At the AK13 level, GaAlBAs₃ (Cm) shows an average high-frequency dielectric constant of 9.485 and a mean long-wavelength refractive index of 3.080. According to hybrid DFT (HSE06), InBi (indium bismuthide) (P4/nmm) (biaxially strained by -2.4% in the (100) plane) has a computed electronic band gap of 0.0 eV. According to hybrid DFT (HSE06), Sr₃Ge₂O₇ (I4/mmm) has a computed electronic band gap of 3.3 eV. At the SG4 level, Cu₂ZnSnS₃Se (Cc) shows a mean atomic volume of 20 Å^3/atom. At the DFT (PBEsol) level, Ni₇Co (R-3m) (remark: without LO-TO splitting) shows a highest phonon wavenumber at q = 0 (without LO–TO splitting) of 272 cm⁻¹. At the r²SCAN+rVV10 level, Sn₂GeS₆ (R-3) (under 3 GPa pressure) shows a mean atomic volume of 20 Å^3/atom. According to M06-SX, Bi₂Ge₃O₉ (P6₃/m) has a computed direct band gap of 4.883 eV. According to SCAN+rVV10, YAg (Cmcm) has a mean atomic volume of 24 Å^3/atom. In the lab, YAg (Pm-3m) shows a volume of 23.52 Å³/atom (diffraction).